{"formula": "trigonal Br6RbSnY", "sg": "P312, trigonal", "case": "lattice fixed to that of RbScSnBr6", "xc": "HSE06", "computed energy band gap [eV]": 4.31}
{"formula": "tetragonal AsB4P2Sb", "sg": "P-4m2, tetragonal", "case": "-3% uniaxial deformation along [001]", "xc": "r2SCAN", "average transverse strain [%]": 0.636}
{"formula": "orthorhombic MgNi2P2", "sg": "Fmmm, orthorhombic", "xc": "PET-OMat-S (machine-learned potential)", "volume per atom [Å³/atom]": 13.4}
{"formula": "W2AlSb3", "sg": "P-4m2", "xc": "optB88-vdW", "formation energy from the elements [eV per atom]": 0.36}
{"formula": "cubic Al3Rh", "sg": "Pm-3n, cubic", "xc": "PBEsol", "DOS near E_F (about ±0.2 eV) [states/eV per atom]": 0.170, "polycrystalline shear modulus in the Voigt-Reuss-Hill approximation [GPa]": 94.18, "VRH-averaged elastic modulus E [GPa]": 232.4, "C11 [GPa]": 295.4, "C12 [GPa]": 70.66, "C44 [GPa]": 83.68}
{"formula": "orthorhombic AgHS", "sg": "Aem2, orthorhombic", "case": "ε_biax = +1.5% in the (100) plane, all other strains zero", "xc": "LC-ωPBE", "computed energy band gap [eV]": 7.97}
{"formula": "tetragonal Mo2Ta5", "sg": "I4/mmm, tetragonal", "xc": "PBEsol+DMFT", "max. long-lived d moment (PM state) [μ_B]": 0.089, "largest instantaneous d-shell magnetic moment [μ_B]": 1.725, "quasiparticle mass enhancement factor m*/m_b": 1.033}
{"formula": "rhombohedral Ga2HfMgO6", "sg": "R3, rhombohedral", "xc": "DD-r2SCANH", "computed energy band gap [eV]": 6.69}
{"formula": "FeZn", "sg": "Pm-3m", "xc": "WC+SOC", "DOS near E_F (about ±0.2 eV) [states/eV per atom]": 1.005, "mean carrier speed at the Fermi energy [10⁵ m/s]": 3.007, "maximum local spin moment [μ_B]": 2.297}
{"formula": "tetragonal CuW4", "sg": "I4/mmm, tetragonal", "xc": "EAM (force field)", "remark": "doubtful: it relaxed to a cell whose proportions differ from the given one's by over 8%", "B_0 [GPa]": 262}
{"formula": "monoclinic iron chromium sulfide", "sg": "C2/m, monoclinic", "case": "(001) in-plane biaxial strain of -0.8%", "xc": "r2SCAN", "DOS near E_F (about ±0.2 eV) [states/eV per atom]": 0.571, "elastic strain energy [meV per atom]": 1.463, "direction-averaged in-plane stress σ_ip (positive for tension) [GPa]": -2.258}
{"formula": "orthorhombic calcium trisulfide", "sg": "Aea2, orthorhombic", "case": "lattice fixed to that of SrS3", "xc": "r2SCAN", "remark": "without LO-TO splitting", "highest phonon wavenumber at q = 0 (without LO–TO splitting) [cm⁻¹]": 480}
{"formula": "tetragonal NiPt4", "sg": "I4/m, tetragonal", "xc": "HSE06", "DOS near E_F (about ±0.4 eV) [states/eV per atom]": 0.634, "degree of spin polarisation around E_F [%]": -35.10, "maximum local spin moment [μ_B]": 1.047}
{"formula": "rhombohedral Al4As2PSb", "sg": "R3m, rhombohedral", "case": "+3% [0001] uniaxial strain, lateral dimensions fixed", "xc": "GFN1-xTB (tight binding)", "elastic strain energy [meV per atom]": 7.420, "σ (uniaxial, tension positive) [GPa]": 3.485}
{"formula": "rhombohedral silver indium diselenide", "sg": "R-3m, rhombohedral", "case": "+1.5% uniaxial deformation along [1-100]", "xc": "r2SCAN", "remark": "without LO-TO splitting", "highest phonon wavenumber at q = 0 (without LO–TO splitting) [cm⁻¹]": 179, "lab value": "unstrained AgInSe2 (I-42d): highest zone-centre phonon = 219 cm⁻¹ (single crystal, polarised far-infrared reflectivity at room temperature)"}
{"formula": "cubic CuNiRhSi", "sg": "F-43m, cubic", "xc": "PBEsol", "formation energy from the elements [eV per atom]": -0.45}
{"formula": "monoclinic tungstic oxide", "sg": "P2_1/c, monoclinic", "xc": "r2SCAN", "remark": "doubtful: the cell's symmetry or starting geometry may have kept it from a lower structure; without LO-TO splitting", "highest phonon wavenumber at q = 0 (without LO–TO splitting) [cm⁻¹]": 1078}
{"formula": "H3BOF4", "sg": "P-1", "case": "at 3 GPa", "xc": "DD-r2SCANH", "computed minimum direct energy gap [eV]": 14.97}
{"formula": "tetragonal aluminum thiophosphate", "sg": "I-4, tetragonal", "case": "(001) in-plane biaxial strain of -2%", "xc": "r2SCAN", "a-axis length [Å]": 5.478, "c-axis length [Å]": 8.905, "density [g cm⁻³]": 2.314, "average nearest-neighbor distance [Å]": 2.084, "smallest first-neighbour distance of phosphorus [Å]": 2.047, "maximum distance from P to its first-shell neighbors [Å]": 2.047}
{"formula": "CuPS3", "sg": "P42/mnm", "case": "at 4 GPa", "xc": "r2SCAN+D4", "static dielectric constant κ": 9.0}
{"formula": "InNZr2 MAX phase", "xc": "MACE-MPA-0 (machine-learned potential)", "volume per atom [Å³/atom]": 17.5}
{"formula": "hexagonal Mg3PdSi2Y3", "sg": "P-62m, hexagonal", "xc": "optB88-vdW", "remark": "doubtful: it includes the strain energy of another functional's geometry", "formation energy from the elements [eV per atom]": -0.72}
{"formula": "rhombohedral AlB4N5", "sg": "R3m, rhombohedral", "case": "at 20 gigapascals", "xc": "PBEsol", "volume per atom [Å³/atom]": 6.4}
{"formula": "In2Al2N3Sb", "sg": "C2", "xc": "PET-OMAD-S (machine-learned potential)", "polycrystalline shear modulus in the Voigt-Reuss-Hill approximation [GPa]": 56.66, "VRH-averaged elastic modulus E [GPa]": 145.4, "polycrystalline Poisson's ratio ν (Hill average)": 0.283, "longitudinal wave velocity of the polycrystalline aggregate [km/s]": 5.713, "polycrystalline transverse sound velocity [km/s]": 3.141, "Debye temperature from elastic constants [K]": 412.2}
{"formula": "monoclinic AuI4K5", "sg": "C2/m, monoclinic", "xc": "GW (G₀W₀@HSE06)", "computed minimum direct energy gap [eV]": 5.739}
{"formula": "tetragonal C2HfN2Ti3", "sg": "I4/mmm, tetragonal", "xc": "r2SCAN", "formation energy from the elements [eV per atom]": -1.49}
{"formula": "K3Al2GaSb3H3", "sg": "Cm", "xc": "LDA", "volume per atom [Å³/atom]": 24.2}
{"formula": "ZrCl3Br", "sg": "Pmn21", "xc": "r2SCAN+D3(BJ)", "volume per atom [Å³/atom]": 33.1}
{"formula": "triclinic O4Ra3Sr3Te2", "sg": "P-1, triclinic", "xc": "PET-MAD-S 1.6 (machine-learned potential)", "polycrystalline shear modulus in the Voigt-Reuss-Hill approximation [GPa]": 11.97, "VRH-averaged elastic modulus E [GPa]": 31.59, "polycrystalline Poisson's ratio ν (Hill average)": 0.319, "longitudinal wave velocity of the polycrystalline aggregate [km/s]": 2.833, "polycrystalline transverse sound velocity [km/s]": 1.460, "Debye temperature from elastic constants [K]": 154.9}
{"formula": "orthorhombic AsIn2Sc4Te", "sg": "Cmmm, orthorhombic", "xc": "optB88-vdW", "remark": "doubtful: it includes the strain energy of another functional's geometry", "formation energy from the elements [eV per atom]": -0.70}
{"formula": "tetragonal Hf2Pd", "sg": "I4/mmm, tetragonal", "xc": "HSE06", "formation energy from the elements [eV per atom]": -0.58}
{"formula": "tetragonal NbNi2Si3", "sg": "P-4m2, tetragonal", "xc": "HSE06", "softest optical mode frequency at q = 0 (negative if unstable) [cm⁻¹]": 136.7}